Calculated properties

With r2SCAN, from the optical spectrum, we obtain for GaIn4Pd5 (space group P4/mmm, no. 123) (wavelength: 800, thickness: 10) a plasma frequency of the conduction electrons of 7.24 eV.

With G0W0 from r2SCAN, we obtain for SrHF3 (space group P4/nmm, no. 129) (start: r²SCAN) a smallest direct quasiparticle gap from G0W0 on top of r2SCAN of 11.69 eV and an energy of the minimum direct gap above Eg in r²SCAN-based G₀W₀ of 0.02 eV.

With r2SCAN+rVV10, we obtain for BiSbCl4 (space group P1, no. 1) a D_calc of 4.69 g cm⁻³ and a cohesive energy of 2.71 eV/atom.

Calculations on CuYAs2 (space group P4/nmm, no. 129) with r2SCAN+rVV10, from the Fermi surface yield an average plasma frequency of 5.46 eV.

Calculations on tellurium (space group I4/mmm, no. 139) with r2SCAN+rVV10 yield a formation energy per atom of 0.14 eV/atom. In the lab, Te (amorphous) shows a formation enthalpy of 2.7 kcal/mol, or 0.117 eV/atom (298 K, relative to crystalline Te).

With r2SCAN+rVV10, we obtain for SiAs (space group P63/mmc) a D_calc of 3.76 g cm⁻³, an energy relative to the most stable decomposition products of 15 meV per atom and a cohesive energy of 4.04 eV/atom. Experimentally, SiAs (C2/m) has a density of 3.76 g/cm³.

With linear response in PBEsol, we obtain for dimolybdenum carbide (space group P-31m, no. 162) a dimensionless e-ph coupling constant of 0.84. In the lab, Mo2C (Pbcn) shows an electron–phonon coupling constant of 0.51 (polycrystal, by McMillan's formula, inverted McMillan formula).

Calculations on IrSn3As3 (space group Cm) with r2SCAN+rVV10 yield a D_calc of 7.86 g cm⁻³, an energy relative to the most stable decomposition products of 58 meV per atom and a cohesive energy of 4.10 eV/atom.

With anisotropic Eliashberg theory in PBEsol, we obtain for Be3CuMo2 (space group R-3m, no. 166) a Tc (aniso. Eliashberg) of 0.7 K.

Calculations on Pd2RbSe3 (space group R-3m, no. 166) with r2SCAN+rVV10 yield a V/N of 25.9 Å3/atom.

Calculations on MgBa2F6 (space group Fm-3m, no. 225) with HSE06 yield a calculated VBM–CBM gap of 8.72 eV.

Calculations on PtSrP2 (space group P2/m, no. 10) with PET-OMAD, quasi-harmonic to first order (on a structure that the potential relaxed and DFT didn't) yield an average linear thermal expansion coefficient at 300 K (machine-learning potential) of 11.3 ppm/°C, an average coefficient of linear thermal expansion between 300 and 1000 K from a machine-learned interatomic potential of 11.9 ppm/°C and a Grüneisen γ (300 K, ML potential) of 1.24.

Calculations on Sn3TiLa (space group P63/mmc, no. 194) with r2SCAN yield a total magnetic moment per atom of 0.00 Bohr magnetons per atom.

Calculations on BeWPaB (space group P212121, no. 19) with r2SCAN yield a total magnetic moment per atom of 0.00 Bohr magnetons per atom.

Calculations on In2Ca3As4 (space group Pnnm, no. 58) with r2SCAN+rVV10, averaged at 300 K yield an average hole effective mass of 0.28 mₑ.

Calculations on phe-beryllium phosphorus nitride with r2SCAN yield a total magnetic moment per atom of 0.00 Bohr magnetons per atom.

With r2SCAN, we obtain for Cs2SnBiAs (space group Pbam) a V/N of 45.7 Å3/atom.

With r2SCAN, we obtain for In4Pd (space group Im-3m, no. 229) a total magnetic moment per atom of 0.00 Bohr magnetons per atom.

Calculations on RbCl2F (space group P4/mmm, no. 123) with HSE06 yield a calculated minimum vertical gap between the valence and conduction bands of 3.99 eV.

With r2SCAN, we obtain for Cs5Ag2Cl4 (space group I4/mmm) a minimum principal-axis plasma energy ħω_p,min of 0.02 eV, a solar absorptance of a flat surface of 73 %, a −ε′/ε″ (633 nm) of 0.00, an optical reflectance for 633 nm light of 20 % and a daylight transmittance at a film thickness of 10 nm of 92 %.

Calculations on ZnTh2 (space group I4/mcm, no. 140) with LDA yield a total magnetic moment per atom of 0.00 Bohr magnetons per atom.

Calculations on SrGeN (space group P4/nmm, no. 129) with linear response in PBEsol yield a dimensionless e-ph coupling constant of 0.58.

Calculations on Li3AlF6 (space group R-3) with PBEsol yield a total magnetic moment per atom of 0.00 Bohr magnetons per atom.

Calculations on RbCl3 (space group P63/mmc) with r2SCAN+rVV10 yield a formation energy per atom of -1.21 eV/atom.

Calculations on Sc2SeI2 (space group P-3m1, no. 164) (wavelength: 633, thickness: 10) with r2SCAN, from the optical spectrum yield a plasma frequency of the conduction electrons of 2.10 eV.

With r2SCAN, we obtain for Ni2LuCaGe4 (space group Amm2, no. 38) a D_calc of 7.38 g cm⁻³, an energy relative to the most stable decomposition products of 12 meV per atom, a cohesive energy of 4.51 eV/atom and a DOS at EF of 0.32 per eV per atom.

Calculations on In4MgSc (space group P4/mmm, no. 123) with PBE yield a total magnetic moment per atom of 0.00 Bohr magnetons per atom.

Calculations on Ti4MgNd2O12 (space group Pm, no. 6) with r2SCAN, of the electrons alone, at long wavelengths yield a refr. index of 2.274 and a n_max − n_min of 0.117.

Calculations on K2GeAs2 (space group Ibam, no. 72) with r2SCAN+rVV10 yield a hot-electron cooling rate via polar phonon emission of 2.006 eV/ps, a mean time between polar phonon emissions by a hot electron of 6.7 fs, a hot-electron effective mass of 1.611 mₑ, a power loss per hot hole to polar phonons of 1.875 eV/ps, an inverse POP emission rate of hot holes of 6.9 fs and a hot-carrier effective mass (holes) of 1.362 mₑ.

Calculations on PdRhNb6 (space group Pm-3, no. 200) with r2SCAN+rVV10 yield a ⟨σ_abs⟩/V over the 700–1350 nm band for a small sphere in H₂O of 2.7 μm² per μm³ and a ⟨σ_abs⟩/V over the 400–700 nm band for a small sphere in H₂O of 9.4 μm² per μm³.

Calculations on CdHgAsBr (space group Pmma, no. 51) with r2SCAN+D4 yield a V/N of 30.9 Å3/atom.

Calculations on Cd2LiBrCl4 (space group Cm, no. 8) with r2SCAN yield an optical permittivity ε_opt of 3.31.